Task: estimate the HSE06@PBE result for a 2D slab of tetragonal Cd1 Mo1 O6 Te1 (No. 113) (2 layers).
Answer: calculated bandgap energy 4.53 eV
When bulk Cd1 Mo1 O6 Te1 (tetragonal, P-421m) is measured, the band gap is 3.59 eV.

Q: What does vdW-DF-cx give for NiAl2In (P2/m)?
A: The calculated bandgap energy is 0.00 eV.

Q: What does revPBE give for the (100) facet of orthorhombic NiSi (No. 62) (5.1 Å film)?
A: The calculated bandgap energy is 0.00 eV.
When bulk NiSi (Pnma) is measured, the band gap is 0 eV (a metal, no gap).

Q: What does PBE0@PBE give for the (11-20) surface of Ga2AlPAs2 (P3m1) (4.0 Å film)?
A: The calculated bandgap energy is 3.23 eV.

Task: estimate the PBEsol result for the (001) facet of wolframite-type ZnWO4 (7.5 Å film).
Answer: calculated bandgap energy 2.56 eV

Q: What does GW (G0W0 from PBEsol) give for HfZrW2N4O4 (P1)?
A: The calculated bandgap energy is 1.45 eV.

Q: What does HSE06@PBE give for the (11-20) facet of w-BN (No. 186) (6.4 Å film)?
A: The calculated bandgap energy is 5.07 eV.
Measurements on bulk BN (hexagonal, P63/mmc) find a band gap of 6.4 eV (approximate).

Task: estimate the LDA result for rhombohedral Sb2 Sn1 Te4 (No. 166) (remark: doubtful: the gap is so narrow that the bands may be crossed or inverted).
Answer: calculated bandgap energy 0.03 eV

Q: What does r2SCAN give for a (100) film of HfTiO4 (about 12 Å thick (on the ordered crystal's own axes))?
A: The calculated bandgap energy is 3.92 eV.

Q: What does optB86b-vdW give for a sheet of NiSe (P4/nmm) (3 layers)?
A: The calculated bandgap energy is 0.00 eV.

Task: estimate the SCAN result for the (0001) facet of hexagonal Na3Sb (4.8 Å film).
Answer: calculated bandgap energy 0.93 eV
Experiment gives bulk Na3Sb (α, P63/mmc) a band gap of 1.1 eV.

Task: estimate the LDA result for the (11-20) facet of rhombohedral ordered PbS0.5Se0.5 (No. 166) (8.6 Å film).
Answer: calculated bandgap energy 1.17 eV
As measured, bulk PbS0.5Se0.5 (alloy, Fm-3m) has a band gap of 0.33 eV (300 K).